crystal, symmetry, system, functional, result, experimental value
defect chalcopyrite In2Te4Zn, -, -, "r²SCAN+rVV10 with the gap of HSE06, with independent particles", max. principal optical refractive index extrapolated to zero photon energy 2.95; single-oscillator energy E0 4.0 eV, -
yttrium copper arsenide YCuAs2, "P4/nmm, no. 129", -, DFT-r2SCAN, atomic volume 18.7 Å^3/atom, "volume 18.67 Å³/atom (293 K, diffraction)"
Ti8Al intermetallic, "Cmcm, no. 63", spin-orbit: if heavy, "phonons alone in r²SCAN, at 300 K", "phonon-limited electrical resistivity at room temperature 117.58 μΩ cm; r2SCAN electron mean free path at room temperature, including any spin-orbit correction 2.0 nm", -
WC-type HfS, -, -, DFT-r2SCAN, total magnetic moment per atom 0.00 μB/atom, -
potassium nickel selenide K2Ni3Se4, "Fddd, no. 70", "temperature: 600, doping: 19", a constant relaxation time in r²SCAN with spin-orbit coupling, "CRTA Seebeck coefficient α at 600 K for 10¹⁹ cm⁻³ electron doping -514 uV/K; p-type Seebeck coefficient S (10¹⁹ cm⁻³, 600 K, CRTA) 510 uV/K", -
yttrium aluminum oxide Y3AlO6, "Cmc2_1, no. 36", -, DFT-r2SCAN, ion-clamped dielectric constant 3.68; lowest optical phonon frequency ω_opt(Γ) 100 cm-1; top of the phonon spectrum at Γ with the LO–TO correction applied 801 cm-1; ω_min of the polar optical modes 144 cm-1; birefringence Δn at zero frequency 0.12, -
titanium tantalum carbide Ti2TaC, "C2/m, no. 12", -, DFT-r2SCAN, total magnetic moment per atom 0.00 μB/atom, -
Ag2CdSnTe4, I-42m, -, DFT-HSE06, theoretical bandgap 0.57 eV, -
HfGe2, P6222, (10-11) surface, DFT-r2SCAN, specific surface energy 1.16 J m-2, -
A15 Zr3Au, Pm-3n, (111) surface, DFT-r2SCAN, vacuum work function 3.41 eV, -
PSbSnZn, "Cc, no. 9", -, HSEsol, ΔHf -0.15 eV per atom, -
S4SeY5, "I4/m, no. 87", -, r²SCAN with the coupling to phonons, "linear specific heat coefficient γel (r2SCAN, incl. any SOC correction) 18.28 mJ/(mol K²)", -
magnesium cadmium sulfide MgCd2S3, "Cmc2_1, no. 36", -, DFT-r2SCAN, bulk modulus K 60 GPa, -
cesium niobium sulfide Cs3Nb2S11, "P2_1/c, no. 14", -, the Bethe-Salpeter equation (on r²SCAN's bands), BSE binding energy of the lowest singlet exciton 0.730 eV; exciton singlet–triplet splitting 199.1 meV; energy difference ΔE between the first non-dark singlet state and the lowest singlet state 0.000 meV, -
calcium vanadium oxide CaV2O6, "C2/m, no. 12", -, r²SCAN+U, total magnetic moment per atom 0.00 μB/atom, -
Ba2PtCu, R3m, -, "Ziman's formula (on r²SCAN's electron-phonon coupling, with PBEsol's spin-orbit correction)", (1/ρ)(dρ/dT) of the phonon-limited resistivity at room temperature in r2SCAN with any SOC correction 0.341 % per K, -